Calculated properties

r²SCAN+rVV10 run on monoclinic LiAgSiTe3 (space group Cc, monoclinic) finished: cell volume per atom = 29.4 Å³/atom
DFT (r2SCAN) run on rhombohedral lithium nitrate (space group R-3c, rhombohedral) finished: cell volume per atom = 9.4 Å³/atom
DFT (r2SCAN) run on Ca2Ag3AuZr2O8 (space group P2) finished: cell volume per atom = 15.5 Å³/atom
r²SCAN+rVV10 run on orthorhombic strontium orthostannate (space group Pbam, orthorhombic) finished: cell volume per atom = 14.7 Å³/atom
DFT (r2SCAN) run on FeCoSi2 (space group P21/m) finished: cell volume per atom = 11.7 Å³/atom
DFT (r2SCAN) run on Nb2PSe2 (space group R-3m) finished: cell volume per atom = 20.4 Å³/atom
DFT (r2SCAN) run on tetragonal Ru2NbSn (space group I4/mmm, tetragonal) finished: cell volume per atom = 16.0 Å³/atom
DFT (r2SCAN) run on monoclinic Pt6Al3Ge2Si (space group P21, monoclinic) finished: cell volume per atom = 15.8 Å³/atom
r²SCANh run on orthorhombic BeSiN2 (space group Pna21) finished: cell volume per atom = 8.3 Å³/atom; vs experiment: volume 8.36 Å³/atom (diffraction)
DFT (r2SCAN) run on orthorhombic BaNdCdPSe2 (space group Cmcm, orthorhombic) finished: cell volume per atom = 28.5 Å³/atom
r²SCAN+rVV10 run on monoclinic YBi7S12 (space group P21/m, monoclinic) finished: cell volume per atom = 24.4 Å³/atom
DFT (r2SCAN) run on monoclinic Ca2Ge3O8 (space group C2/m, monoclinic) finished: cell volume per atom = 11.6 Å³/atom